First-principles data

| formula | space group | lab value | theory | remark | formation energy [eV/atom] |
|---|---|---|---|---|---|
| tetragonal Ge3Si | P-4m2, #115 | - | PBE | - | 0.02 |
| cubic RuPtAgGa | F-43m, #216 | - | r2SCAN | - | 0.01 |
| wurtzite cadmium selenide | P6_3mc, #186 | formation enthalpy -146.8 kJ/mol (α, 298.15 K, Knudsen/torsion effusion) | LDA | doubtful: it includes the strain energy of another functional's geometry | -0.52 |
| rhombohedral Sc2TiB6 | R-3m, #166 | - | PET-OMAD-S (machine-learned potential) | - | -0.97 |
| tetragonal Ba2ZnN2 | I4/mmm, #139 | - | r2SCAN | doubtful | -0.64 |
| cubic Sc6InSnC2 | Fm-3m, #225 | - | vdW-DF2 | - | -0.75 |
| tetragonal LaNiBN | P4/nmm, #129 | - | PET-OMat-S (machine-learned potential) | - | -0.98 |
| trigonal MoTaC2 | P-3m1, #164 | - | PET-OMat-S (machine-learned potential) | - | -0.13 |
| orthorhombic HfTiN | Pmn2_1, #31 | - | BLYP | - | -1.33 |
| CdSnSSe | R3m | - | PET-OMAD-S (machine-learned potential) | - | -0.48 |
| Ti2AgAl | I4/mmm | - | PBE | doubtful: it includes the strain energy of another functional's geometry | -0.17 |
| cuprostibite (dicopper antimonide) | - | formation enthalpy -12 kJ/mol (thermochemical compilation) | PBEsol | - | 0.00 |
| trigonal Ti2HfCN2 | P3m1, #156 | - | LDA | doubtful: it includes the strain energy of another functional's geometry | -1.73 |
| cubic WRu2Pt | Fm-3m, #225 | - | PET-MAD-S 1.6 (machine-learned potential) | - | 0.17 |
| tetragonal Mg3STe2 | I-4m2, #119 | - | PBEsol | - | -0.98 |
| BaSn5 | P6/mmm | - | r2SCAN | - | -0.15 |
| ZrVC | R3m | - | r2SCAN | - | -0.53 |
| hexagonal Rh3Cu | P-6m2, #187 | - | PET-OMAD-S (machine-learned potential) | - | 0.05 |
| scheelite-type strontium molybdate | I4_1/a, #88 | formation enthalpy -371.3 kcal/mol, or -2.684 eV/atom (298 K) | PBEsol | - | -2.64 |
| rhombohedral rubidium dichloroiodide (RbICl2) | R-3m, #166 | RbICl2 (Pnma): formation enthalpy -491.3 kJ/mol (powder, reaction calorimetry with aqueous silver nitrate) | PBEsol | - | -1.20 |
| tetragonal RhCuTi2 | P4/mmm, #123 | - | LDA | doubtful: it includes the strain energy of another functional's geometry | -0.41 |
| trigonal scandia (Sc2O3) | P-3m1, #164 | Sc2O3 (Ia-3): formation enthalpy -1908 kJ/mol (298 K, Kubaschewski thermochemical tables) | PBE | doubtful: it includes the strain energy of another functional's geometry | -3.42 |
| cubic Rb2PdF6 | Fm-3m, #225 | - | PET-MAD-S 1.6 (machine-learned potential) | - | -2.36 |
| tetragonal Nb2Si2CN | P4mm, #99 | - | RPBE | - | -0.19 |
| Pb3STe2 | P-3m1 | - | PBEsol | - | -0.42 |
| tetragonal ZrRuNiSi2 | I-4m2, #119 | - | r2SCAN | - | -0.83 |
| rhombohedral RbO3Cl | R3m, #160 | formation enthalpy -392.3 kJ/mol (298.15 K) | PBEsol | - | -0.85 |
| tetragonal LuVSe4 | I4_1/amd, #141 | - | PBE | - | -0.94 |
| tetragonal Sc2YN3 | I4/mmm, #139 | - | TPSS | doubtful: it includes the strain energy of another functional's geometry | -1.89 |
| cubic Ga3Pt | Pm-3n, #223 | - | PET-OMAD-S (machine-learned potential) | - | -0.34 |
| hexagonal NaSrP | P-62m, #189 | - | LDA | doubtful: it includes the strain energy of another functional's geometry | -0.87 |
| trigonal InB2N2P | P3m1, #156 | - | MACE-MPA-0 (machine-learned potential) | - | -0.10 |